[PBE+D3(BJ)] GaSe (P-6m2), ultrathin sheet, 4L: hole mass (harmonic mean over directions) = 1.789 m_e
[DFT-PBE] WMoSe3Te (P3m1), As substituting for Te (As_{Te}), site fraction 1/4 (remark: doubtful: it includes the strain energy of another functional's geometry): substitution energy = 0.5 eV
[DFT-PBEsol] Ti5NbN6 (C2/m), (100) surface, 13.5 Å film: mean distance to the nearest neighbour = 2.061 Å, distance between the film's outermost nuclei = 12.09 Å, shortest distance between two atoms = 1.979 Å
[DFT-PBEsol] ordered W0.5Mo0.5N (P-6m2): density of states within about 0.4 eV of the Fermi level = 0.532 states/eV per atom
[DFT (LDA)] B3 MgO, (110) face, d_slab = 11.2 Å: surface energy = 1.6 J/m² [expt.: MgO (phase not stated): surface energy = 1.2 J/m² (single crystal, 77 K, approximate mean effective surface energy to initiate cleavage, pre-cracked and tested at -196 C, double-cantilever beam cleavage)]
[PW91] PtSeTe (P3m1), (11-20) face, d_slab = 7.8 Å: work function = 5.0 eV
[DFT-PBE] ScAu2, film, in (001) orientation,, thickness t ≈ 13 Å: work function = 4.8 eV
[DFT-PBE] HfTa2C3 (P-3m1), B substituting for C (B_{C}) (next to 3 Hf and 3 Ta), site fraction 1/12 (remark: doubtful: it includes the strain energy of another functional's geometry): substitution energy = 0.4 eV
[DFT-PBEsol] IrNi2Au (Pmmm), (110) face, d_slab = 8.7 Å: net magnetic moment = 0.3 μB per atom
[DFT-PBEsol] ZrO2, film, in (010) orientation,, ~8 Å thick, outermost Zr replaced by Sn: computed smallest direct gap = 1.768 eV
[WC] NbPO5 (P4/nmm): volume = 12 Å³ per atom [expt.: NbPO5 (P4/n): volume = 11.97 Å³/atom (diffraction)]
[DFT-PBE] C54 TiSi2, (001) face, d_slab = 10.7 Å: work function = 3.7 eV [expt.: TiSi2 (Fddd): work function = 4 eV]